{"compound": "Ac2SiI2", "space_group": "P-3m1, #164", "system": "+1% isotropic strain within the (0001) plane", "method": "r2SCANh", "calculated smallest direct gap [eV]": 1.010}
{"compound": "Cs4HfO4", "space_group": "C2/m, #12", "method": "TPSS", "calculated smallest direct gap [eV]": 0.834}
{"compound": "Ni2AuIn2", "space_group": "P3m1, #156", "method": "DFT-PBEsol", "volume [Å³ per atom]": 16.6}
{"compound": "Mn2Co4AlGe", "space_group": "P4/mmm, #123", "method": "PET-OMat-S (machine-learned potential)", "volume [Å³ per atom]": 11.6}
{"compound": "Ba2TiOS3", "space_group": "Immm, #71", "method": "DFT-r2SCAN", "transverse speed of sound in a polycrystal [km/s]": 2.810, "elastic Debye temperature [K]": 329.9}
{"compound": "ZrIrCo4", "space_group": "F-43m", "method": "DFT-r2SCAN", "density of states within about 0.2 eV of the Fermi level [states/eV per atom]": 0.823, "spin polarisation near the Fermi level [%]": -44.13, "shear modulus (Hill average) [GPa]": 81.72, "Young's modulus (Hill average) [GPa]": 217.7, "elastic constant C11 [GPa]": 322.1, "elastic constant C12 [GPa]": 163.2}
{"compound": "C14H8S6", "space_group": "P21/c", "system": "at 2 GPa", "method": "PET-OMat-S+D3(BJ) (machine-learned potential)", "lowest optical phonon at the zone centre (negative if imaginary) [cm⁻¹]": 14.50}
{"compound": "Ca2Ag2ZnNi7", "space_group": "Pm, #6", "method": "DFT-PBEsol", "energy of formation [eV per atom]": -0.11}
{"compound": "BaSbAs2", "space_group": "C2/m, #12", "method": "PET-OMAD-S (machine-learned potential)", "volume [Å³ per atom]": 28.9}
{"compound": "ZrCoGe", "space_group": "Pnma, #62", "system": "+0.5% isotropic strain within the (001) plane", "method": "DFT-HSE06", "calculated band gap [eV]": 0.00}
{"compound": "In2Ga2PSb3", "space_group": "P3m1, #156", "system": "-0.8% isotropic strain within the (0001) plane", "method": "DFT-PBEsol", "volume [Å³ per atom]": 29.0}
{"compound": "Mg2SnZnSe4", "space_group": "C2/m, #12", "method": "PET-OMat-S+D3(BJ) (machine-learned potential)", "energy of formation [eV per atom]": -0.82}
{"compound": "MgCd2Zn2O5", "space_group": "Cm, #8", "method": "AM05", "mean electron mass [electron masses]": 0.13}
{"compound": "RhAg2Cu2Al5", "space_group": "Cm, #8", "method": "DFT-r2SCAN", "volume [Å³ per atom]": 15.4}
{"compound": "C12H8O2S", "space_group": "C2/c, #15", "system": "under 1.5 GPa pressure", "method": "SCC-DFTB+LJ (tight binding)", "remark": "doubtful", "hole mass (harmonic mean over directions) [m_e]": 7.840}
{"compound": "CaTiCl6", "space_group": "R-3, #148", "method": "DFT-r2SCAN", "volume [Å³ per atom]": 25.3}
{"compound": "KLuO2", "space_group": "P63/mmc", "method": "DFT-PBEsol", "elastic constant C13 [GPa]": 35.39, "elastic constant C33 [GPa]": 167.9, "elastic constant C44 [GPa]": 35.57, "Poisson's ratio (Hill average)": 0.247, "longitudinal speed of sound in a polycrystal [km/s]": 4.979, "transverse speed of sound in a polycrystal [km/s]": 2.885}
{"compound": "Rh3Cd2In", "space_group": "P4/mmm, #123", "method": "SevenNet-0 (machine-learned potential)", "bulk modulus [GPa]": 145}
{"compound": "VFeCo6", "space_group": "P-6m2", "method": "DFT-PBEsol", "remark": "doubtful", "volume [Å³ per atom]": 10.5}
{"compound": "Ti3SnO", "space_group": "Pm-3m, #221", "method": "DFT-PBEsol", "lattice constant a [Å]": 4.157, "density [g/cm³]": 6.435, "mean distance to the nearest neighbour [Å]": 2.251}
{"compound": "Cd6S2SeTe3", "space_group": "P3m1, #156", "method": "SevenNet-l3i5 (machine-learned potential)", "elastic constant C44 [GPa]": 11.35, "Poisson's ratio (Hill average)": 0.356, "longitudinal speed of sound in a polycrystal [km/s]": 3.266, "transverse speed of sound in a polycrystal [km/s]": 1.542, "elastic Debye temperature [K]": 163.2}
{"compound": "NpAl3", "space_group": "Pm-3m", "system": "+4.5% uniaxial strain along [110]", "method": "DFT (LDA)", "remark": "not the ground state", "density of states within about 0.2 eV of the Fermi level [states/eV per atom]": 1.879, "mean Fermi velocity [10⁵ m/s]": 1.160, "spin polarisation near the Fermi level [%]": 74.89, "largest spin moment on one atom [μB]": 3.343, "energy relative to the unstrained cell [meV/atom]": 15.64, "uniaxial stress, positive in tension [GPa]": 5.884, "experimental value": "unstrained NpAl3 (Pm-3m): ordered moment 1.3 μB (polycrystal, for Np, neutron diffraction and 237Np Mössbauer spectroscopy)"}
{"compound": "RuNb3", "space_group": "P21/m, #11", "method": "DFT-r2SCAN", "mean distance from the Nb site to its 12 nearest neighbours [Å]": 2.939}
{"compound": "In2GaPBi2", "space_group": "I-4m2, #119", "system": "in the In2GaPSb2 lattice", "method": "MACE-MPA-0 (machine-learned potential)", "shear modulus (Hill average) [GPa]": 13.00, "Young's modulus (Hill average) [GPa]": 36.47, "elastic constant C11 [GPa]": 80.86, "elastic constant C12 [GPa]": 49.53, "elastic constant C13 [GPa]": 58.56, "elastic constant C33 [GPa]": 69.85}
{"compound": "RuRhNiIr", "space_group": "Cmm2", "method": "RPA@r2SCAN", "remark": "doubtful: it includes the strain energy of another functional's geometry", "energy of formation [eV per atom]": 0.31}
{"compound": "VCu3", "space_group": "P63/mmc, #194", "method": "PET-OMat-S (machine-learned potential)", "remark": "not the ground state", "shear modulus (Hill average) [GPa]": 49.34, "Young's modulus (Hill average) [GPa]": 130.3, "energy relative to the Fm-3m structure [meV/atom]": 50.60, "Poisson's ratio (Hill average)": 0.320, "longitudinal speed of sound in a polycrystal [km/s]": 4.821, "transverse speed of sound in a polycrystal [km/s]": 2.479}
{"compound": "CuGaOSe", "space_group": "P3m1, #156", "system": "under 7.5 GPa pressure", "method": "MS2", "calculated band gap [eV]": 0.00}
{"compound": "CrSCl", "space_group": "P3m1, #156", "system": "under 4 GPa pressure", "method": "rev-vdW-DF2", "lattice constant a [Å]": 3.357, "lattice constant c [Å]": 5.420, "density [g/cm³]": 3.751, "mean distance to the nearest neighbour [Å]": 2.347, "shortest distance from Cr to its first shell of neighbours [Å]": 2.298, "longest distance from Cr to its first shell of neighbours [Å]": 2.445}
{"compound": "RuAl2", "space_group": "Fm-3m", "method": "DFT (LDA)", "bulk modulus [GPa]": 136}
{"compound": "Pb2SbTe2Se", "space_group": "Pm", "method": "optB88-vdW", "energy of formation [eV per atom]": -0.18}
{"compound": "WCl6", "space_group": "R-3, #148", "system": "under 4.5 GPa pressure", "method": "vdW-DF-C09", "calculated band gap [eV]": 1.10}
{"compound": "NaFeAlH6", "space_group": "P312, #149", "system": "+1.5% isotropic strain within the (0001) plane", "method": "DFT-PBEsol", "remark": "doubtful", "hole mass (harmonic mean over directions) [m_e]": 7.242}